GaAl2As2Bi [I-4m2]
functional: HSE06
calculated smallest direct gap: 0.989 eV

CaPb2WO6 [C2/m]
functional: PBEsol
bulk modulus: 114 GPa

Zr4CN2O [P2/m], in the Ti4CN2O lattice
functional: r2SCAN
density of states within about 0.2 eV of the Fermi level: 0.249 states/eV per atom

InGa2NAs2 [Imm2], +1.12% shear, axes [100] and [001]
functional: PBEsol
density of states within about 0.2 eV of the Fermi level: 0.092 states/eV per atom
energy relative to the unstrained cell: 0.382 meV/atom
shear stress: 0.551 GPa

calcium metavanadate [C2/m]
functional: GW (G₀W₀@r2SCAN)
calculated band gap: 5.06 eV

Pb2ZnSeTe2 [I-4m2]
functional: PET-MAD-S 1.6 (machine-learned potential)
volume: 37.8 Å³ per atom

MnNbVO6 [P1]
functional: vdW-DF-C09
largest spin moment on one atom: 4.291 μB

4H-silicon carbide [P63mc], +3% shear, axes [0001] and [1-100]
functional: LDA
energy relative to the unstrained cell: 4.619 meV/atom
shear stress: 4.825 GPa

ScBiSb2Se2Te4 [Pm]
functional: HSE06+D3(BJ)
calculated band gap: 1.02 eV

K2PbBr4 [C2/m]
functional: optPBE-vdW
remark: doubtful: it relaxed to a cell whose proportions differ from the given one's by over 8%
hole mass (harmonic mean over directions): 1.517 m_e
shear modulus (Hill average): 6.54 GPa
Young's modulus (Hill average): 17.05 GPa
Poisson's ratio (Hill average): 0.302
longitudinal speed of sound in a polycrystal: 2.410 km/s

In2Ga2P3Sb [R3m], in the In2Ga2As3Sb lattice
functional: r2SCAN
calculated band gap: 0.00 eV

Cu2Ag3 [C2/m]
functional: MACE-MPA-0 (machine-learned potential)
lowest optical phonon at the zone centre (negative if imaginary): 87.24 cm⁻¹

LiYSeTe [P3m1], in the LiScSeTe lattice
functional: DD-PBE0
calculated smallest direct gap: 3.035 eV

CsYIn2I4Br2 [P1], +1% uniaxial strain along [001]
functional: HSE06
calculated smallest direct gap: 3.092 eV

Ba2SrNa [P4mm]
functional: HSE06
density of states within about 0.2 eV of the Fermi level: 1.020 states/eV per atom
mean Fermi velocity: 2.875 10⁵ m/s

calcium metatantalate [P4/mmm]
functional: SevenNet-l3i5 (machine-learned potential)
bulk modulus: 196 GPa

L21 MnCo2Al, biaxial ε_∥ = +1.6%, (001) plane
functional: HSE12s
net magnetic moment: 1.95 μB per atom
expt.: unstrained MnCo2Al (Fm-3m): saturation moment per atom = 0.99 μB (polycrystal, 5 K, SQUID magnetometry)

1T-hafnium diselenide, +1.2% shear, axes [1-100] and [11-20]
functional: HSE06+D3(BJ)
calculated band gap: 1.10 eV
expt.: unstrained HfSe2 (P-3m1): band gap = 1.1 eV

PbGe2 [I41/amd]
functional: r2SCAN
remark: without LO-TO splitting
highest zone-center phonon frequency: 229 cm⁻¹

Ga6P2AsSb3 [P3m1]
functional: r2SCAN+rVV10
volume: 24.6 Å³ per atom

Zr6Ag3Al2In [Cmmm]
functional: HSE03
volume: 19.9 Å³ per atom

Ta2Co3Al [Cmmm]
functional: OFR2
calculated band gap: 0.00 eV

Li2TeI3Br3 [Cm]
functional: MACE-MPA-0+D3(BJ) (machine-learned potential)
bulk modulus: 13 GPa

In5As4Sb [I-4]
functional: PET-OMat-S (machine-learned potential)
formation energy: -0.20 eV per atom

ZnIn2TiO6 [R3], -1.5% uniaxial strain along [0001]
functional: SCAN+rVV10
energy relative to the unstrained cell: 1.502 meV/atom
uniaxial stress, positive in tension: -2.666 GPa

Y2Cu2Te [P-6m2]
functional: MACE-MPA-0 (machine-learned potential)
bulk modulus: 63 GPa

CsLuO2 [P63/mmc]
functional: HSE06
calculated band gap: 4.00 eV

BaMgCu2P2 [P-3m1]
functional: PET-MAD-S 1.6 (machine-learned potential)
volume: 18.6 Å³ per atom

Hg2Zn6S5Se3 [P3m1]
functional: r2SCAN
remark: without LO-TO splitting
highest zone-center phonon frequency: 334 cm⁻¹

CoMn3Ni4 [P4/mmm], +2.4% [110] uniaxial strain, lateral dimensions fixed
functional: PBEsol
remark: not the ground state
net magnetic moment: 1.02 μB per atom

HgInPSe [R3m]
functional: TM
formation energy: -0.16 eV per atom

WAl2 [Cmcm], at 6 GPa
functional: r2SCAN+rVV10+SOC
volume: 14.4 Å³ per atom